Simulation summary

* MnFePtNi in Pmmm, -3% uniaxial strain along [100]: DFT-PBE magnetic moment per atom 1.83 μB/atom
* titanium monoselenide in P6₃/mmc, hexagonal: PET-OMAD-S (machine-learned potential) formation energy -1.20 eV/atom; vs experiment: TiSe (phase not stated): formation enthalpy = -222 kJ/mol (298.15 K, provisional value, uncertainty 42 kJ/mol, phase homogeneity range uncertain, calorimetry)
* Zn₂PCl in P4̄m2, tetragonal, using the Ni₂PCl cell parameters: BLYP lowest q = 0 optical phonon frequency ν_opt (minus sign if imaginary) -70.51 cm-1
* InGa4AlN6 in P3m1, -3% uniaxial strain along [0001], other dimensions held: revPBE directional harmonic mean hole mass ⟨1/m_h*⟩⁻¹ 0.704 m_0
* Sb₂PAs in P2₁3, cubic: PET-OMAD-S (machine-learned potential) cell volume per atom 27.2 Å3/atom
* nitratine (sodium nitrate), (0001) in-plane biaxial strain of +0.75%: PBE+D3(BJ) energy relative to the unstrained structure 0.269 meV atom⁻¹, average in-plane stress (σ_xx + σ_yy)/2 (tensile > 0) 0.451 GPa
* EuSrO₂ in Pm, monoclinic: DFT-PBE magnetic moment per atom 1.75 μB/atom
* CsLiWO4 in F-43m: DFT-PBE ν_VRH 0.330, polycrystalline longitudinal sound velocity 3.429 km s⁻¹, isotropic aggregate V_S 1.727 km s⁻¹, Debye temperature derived from elastic moduli 204.7 K
* Sn2NBr, sheet: DFT-HSE06 theoretical E_g 0.82 eV
* ordered Sn₀.₅Si₀.₅O₂ in Cmmm, orthorhombic, (001) in-plane biaxial strain of -1%: GW (G0W0@PBE) theoretical minimum direct energy gap 4.388 eV
* cubic silicon nitride, +3.6% [001]/[110] shear strain: HSE06@PBE theoretical E_g 4.22 eV; vs experiment: unstrained Si3N4 (cubic spinel, Fd-3m): band gap = 4.8 eV (powder, soft X-ray absorption and emission spectroscopy)
* GaAl₂Sb₃ in P3m1, trigonal, at 3 GPa: DFT-PBEsol lowest q = 0 optical phonon frequency ν_opt (minus sign if imaginary) 39.70 cm-1